Simulation summary

Q: What does DFT-HSE06 give for AlB$_{4}$N$_{4}$P in #160?
A: The calculated lowest direct bandgap is 2.357 eV.

Q: What does DFT-r2SCAN give for Na$_{2}$CdSiS$_{2}$Se$_{2}$ in #42?
A: The electron band mass is 0.24 m_0.

Task: estimate the DFT-PBEsol result for VSiSb in #129 (at the lattice parameters of NbSiSb).
Answer: calculated energy gap 0.00 eV

Task: estimate the DFT-r2SCAN result for Cd$_{5}$MgSe$_{4}$Te$_{2}$ in #156.
Answer: V/N 30.5 Å3/atom

Q: What does MACE-MPA-0 (machine-learned potential) give for CuAsS in #164 (remark: without LO-TO splitting)?
A: The highest-frequency Γ mode without LO–TO splitting is 299 1/cm.

Q: What does DFT-HSE06 give for ordered Ba$_{1.5}$Sr$_{0.5}$SnTe$_{3}$ in #8?
A: The calculated energy gap is 1.93 eV.

Q: What does DFT-PBEsol give for intermetallic PdCu$_{2}$ in #164?
A: The V/N is 12.6 Å3/atom.

Task: estimate the PET-OMAD-S (machine-learned potential) result for intermetallic WRu$_{5}$ in #189.
Answer: c$_{44}$ 146.4 GPa, Poisson's ratio (Voigt–Reuss–Hill average) 0.289, aggregate compressional wave velocity V$_{P}$ 6.163 km/s, polycrystalline shear wave velocity 3.356 km/s and Debye characteristic temperature from elastic data 465.9 K

Q: What does DFT-HSE06 give for intermetallic Mg$_{6}$La$_{4}$AgAu in #42?
A: The density of states within about 0.4 eV of the Fermi energy is 0.694 states/eV per atom.

Task: estimate the DFT-r2SCAN result for Pb$_{5}$C$_{2}$Ge$_{3}$ in #160 (at 4 GPa).
Answer: density of states within about 0.2 eV of the Fermi energy 0.193 states/eV per atom

Task: estimate the DFT-r2SCAN result for Rh$_{2}$Ni$_{4}$In$_{2}$BC in #139.
Answer: V/N 12.3 Å3/atom

Task: estimate the LAK result for NaRa$_{2}$O$_{6}$Br in #225 ((001)-plane biaxial strain: -1.5%, cell clamped out of plane).
Answer: strain-induced change in total energy 5.025 meV per atom and direction-averaged in-plane stress σ$_{ip}$ (positive for tension) -3.153 GPa

Task: estimate the r²SCAN+SOC result for intermetallic TiWPtAl$_{3}$ in #38 (ε_[010] = -1%, uniaxial).
Answer: calculated energy gap 0.00 eV

Task: estimate the PBE0 result for delafossite copper(I) aluminate in #166.
Answer: calculated lowest direct bandgap 4.839 eV

Experimentally, AlN (adamantine, P63mc) at ambient pressure has a band gap of 6.2 eV (300 K).
Q: What does DFT-HSE06 give for aluminium nitride in #160 (at 7.5 GPa)?
A: The calculated energy gap is 5.17 eV.

Q: What does DFT-r2SCAN give for CrB-type vanadium monoboride in #63 (remark: without LO-TO splitting)?
A: The highest-frequency Γ mode without LO–TO splitting is 794 1/cm.

Task: estimate the PET-OMAD-S (machine-learned potential) result for ordered Zn$_{0.5}$Cd$_{0.25}$Hg$_{0.25}$S$_{0.75}$Se$_{0.25}$ in #6 (-2.4% biaxial strain parallel to (001)).
Answer: V/N 22.1 Å3/atom

Q: What does DFT (LDA) give for the strontium aluminum tin germanide Sr$_{3}$Al$_{2}$SnGe in #44 (remark: doubtful: it includes the strain energy of another functional's geometry)?
A: The enthalpy of formation is -0.54 eV/atom.

Measurements on Na3Sb (P63/mmc) at ambient pressure find a volume of 29.48 Å³/atom (diffraction).
Task: estimate the DFT-HSE06 result for hexagonal trisodium antimonide in #194 (at 4 GPa).
Answer: V/N 25.2 Å3/atom

Task: estimate the DFT-PBEsol result for the niobium molybdenum aluminum carbide Nb$_{3}$MoAl$_{2}$C$_{2}$ in #156.
Answer: enthalpy of formation -0.50 eV/atom

Task: estimate the WC result for SrCuAgGeS$_{3}$Se in #1 (remark: doubtful: it includes the strain energy of another functional's geometry).
Answer: enthalpy of formation -0.75 eV/atom

Q: What does HSE12 give for ordered Pb$_{2}$ZnSe$_{2.5}$Te$_{0.5}$ in #164 (at the lattice parameters of Pb$_{4}$Cd$_{2}$Se$_{5}$Te)?
A: The calculated energy gap is 0.48 eV.

Q: What does B1WC give for CdAlSbS in #160?
A: The calculated lowest direct bandgap is 1.035 eV.

Task: estimate the DFT-HSE06 result for PdAu2In in F-43m.
Answer: enthalpy of formation -0.35 eV/atom

Q: What does rMGGAC give for LiMg$_{2}$NS in #123?
A: The median energy of optical excitations is 7.115 eV.

Task: estimate the DFT-r2SCAN result for TaRu2In in Fm-3m.
Answer: density of states within about 0.2 eV of the Fermi energy 0.130 states/eV per atom, G$_{H}$ 122.5 GPa, polycrystalline Young's modulus (Hill) 314.6 GPa, c$_{11}$ 395.0 GPa, c$_{12}$ 166.7 GPa and c$_{44}$ 128.4 GPa

Q: What does DFT-HSE06 give for ordered Cs$_{0.5}$K$_{0.5}$SbS$_{0.5}$Se$_{1.5}$ in #1?
A: The enthalpy of formation is -0.77 eV/atom.

Q: What does DFT-r2SCAN give for PtTeS in #156 (remark: doubtful: it includes the strain energy of another functional's geometry)?
A: The energy of mixing ΔE$_{mix}$ (reference states: PtS$_{2}$ and PtTe$_{2}$, both in space group P$\bar{3}$m1) is 63.52 meV per atom.

Task: estimate the DFT-PBEsol result for intermetallic YAuIn in #189.
Answer: calculated energy gap 0.00 eV

Q: What does DFT-PBEsol give for LaBiCu$_{2}$O$_{2}$Te$_{2}$ in #99?
A: The c$_{11}$ is 142.9 GPa, the c$_{12}$ is 48.31 GPa, the c$_{13}$ is 53.75 GPa, the c$_{33}$ is 87.65 GPa and the c$_{44}$ is -6.63 GPa.

Q: What does DFT-PBEsol give for iron disilicide in #123 (ε_[001] = -1%, uniaxial)?
A: The density of states within about 0.2 eV of the Fermi energy is 0.398 states/eV per atom, the mean carrier speed at the Fermi energy is 2.355 10⁵ m/s, the strain-induced change in total energy is 1.670 meV per atom and the uniaxial stress (tension positive) is -4.344 GPa.

Task: estimate the AM05 result for intermetallic CrPdFe$_{4}$ in #216 (remark: doubtful: it includes the strain energy of another functional's geometry).
Answer: enthalpy of formation 0.37 eV/atom